## orthorhombic mercury monoxide, point defect N_O, 1 in 16
PBE+D3(BJ) results
remark: doubtful
maximum local spin moment: 0.604 μB

## Cl₄H₂Mg₃ [I4/mmm], (100) surface plane, 3.6 Å film
PBEsol results
VBM depth below vacuum: 7.37 eV

## CdMg₃Se₄ [P-43m]
PET-OMat-S (machine-learned potential) results
E_f: -1.09 eV/atom

## NbO₁₀TaV₂ [Pm]
r²SCAN results
remark: doubtful
a: 5.122 Å

## Ge₄S₃Se₄Te, 2D sheet
PBE results
remark: doubtful
alloy formation energy referenced to the corresponding GeSSe and GeTeSe sheets: 8.902 meV atom⁻¹

## Ge₇Sn [R3m], point defect Sn_Ge (q = 0) (site 6 of 7), 32-atom cell, Sn-rich
r²SCAN results
E_form: 0.24 eV

## MoN₂Nb [P-6m2], point defect Nb_Mo (q = 0), 36-atom cell, from the pure elements
PBEsol results
remark: doubtful: it includes the strain energy of another functional's geometry
E_form: -2.44 eV

## Ge₂Rh₂Y [I4/mmm]
r²SCAN results
mean atomic volume: 17.4 Å3/atom
experiment: volume = 17.18 Å³/atom (diffraction)

## 2H-tungsten(IV) telluride [P6₃/mmc], point defect Br_Te, 1 in 16
PET-OMAD-S (machine-learned potential) results
remark: doubtful: it includes the strain energy of another functional's geometry
substitutional energy: 0.40 eV

## BaCaO₆Ru₂ [Fm-3m]
MACE-MPA-0 (machine-learned potential) results
isotropic shear modulus μ (Hill approximation): 56.33 GPa
Young's modulus E in the Hill approximation: 152.0 GPa
highest Γ-point phonon frequency of the simulation cell: 644.0 cm^-1
Voigt-Reuss-Hill Poisson ratio ν_VRH: 0.349
polycrystalline P-wave velocity: 6.287 km/s
transverse elastic wave velocity in the polycrystal: 3.025 km/s

## CaO₆SrTi₂ [I-42m]
PBE results
remark: doubtful: it includes the strain energy of another functional's geometry
E_f: -3.23 eV/atom

## S₂SnTe₂W [Imm2], (110) surface plane, 16.1 Å film
PBEsol results
density of states within about 0.2 eV of the Fermi energy: 0.273 states/eV per atom

## CoSiV [F-43m], (110) surface plane, 3.8 Å film
PET-OMat-S (machine-learned potential) results
γ_surf: 2.41 J m-2

## SnSiO4 [Cmmm], In substituting for Si, 1 in 4
B3LYP results
remark: doubtful
total magnetic moment per cell: 0.000 μB
maximum local spin moment: 0.000 μB

## halite (common salt)
BLYP results
computed energy band gap: 5.22 eV
experiment: band gap = 8.8 eV (single crystal, approximate, from Wannier-Mott exciton series limit)

## Ge₄Si₆W₅ [P1], point defect Zn_Ge (site 4 of 4), 1 in 8
PBEsol results
a: 3.237 Å
b: 6.493 Å
length of lattice vector c: 10.29 Å
mean dopant-site bond length (CN = 10): 2.651 Å
volume change per atom: -0.119 %

## Cd₃Hg₃SSe₂Te₃ [Cm]
PBE results
excess enthalpy over a mechanical mixture of R3m CdHgSeTe and R3m CdHgSTe: -0.560 meV atom⁻¹

## FeMo₃ [Fm-3m]
PBE results
E_f: 0.14 eV/atom

## O₆SnSr₂Ti [I4/m], (100) surface plane, 11.3 Å film
PET-MAD-S 1.6 (machine-learned potential) results
γ_surf: 1.28 J m-2

## AsCd₂PSe₆ [R3], 2D sheet, 2 layers
LDA results
remark: doubtful
VBM depth below vacuum: 6.05 eV

## yttrium oxytelluride [I4/mmm]
SevenNet-0 (machine-learned potential) results
mean atomic volume: 19.7 Å3/atom

## ScAlO3 perovskite [Pnma], (001) surface, 5.0 Å film
r²SCAN results
VBM depth below vacuum: 6.28 eV

## FeB-type titanium monosilicide, (001) surface plane, 9.9 Å film
PBE results
density of states within about 0.2 eV of the Fermi energy: 0.839 states/eV per atom

## Cs2NiF6 [Fm-3m], (110) surface, 12.5 Å film
PBEsol results
VBM depth below vacuum: 7.40 eV

## C₂GeSi₃ [Imm2], (100) surface plane, 4.9 Å film
PBE results
computed energy band gap: 0.00 eV

## RuCoNi [P3m1], (11-20) surface, 6.5 Å film
PBEsol results
electron work function: 4.60 eV

## Sb2Se3 [Pnma], sheet, 1 layer
r²SCAN+rVV10 results
remark: doubtful: it includes the strain energy of another functional's geometry
E_f: -0.18 eV/atom

## macedonite (lead(II) titanate)
SevenNet-0+D3(BJ) (machine-learned potential) results
mean atomic volume: 12.8 Å3/atom
experiment: volume = 12.66 Å³/atom (90 K, diffraction)

## GeNi₂Y₂ [Immm], (100) surface plane, 4.1 Å film
PBEsol results
γ_surf: 1.46 J m-2

## Ga2TeSe [R3m], sheet, 1 layer
HSE06@PBE results
remark: doubtful
E_vac − E_CBM: 3.48 eV

## Ba₂OS [R-3m], (11-20) surface plane, 6.2 Å film
HSEsol results
computed energy band gap: 2.47 eV

## Ni3Zn2Al [P4/mmm], (101) surface, 10.7 Å film
MACE-MPA-0 (machine-learned potential) results
γ_surf: 1.88 J m-2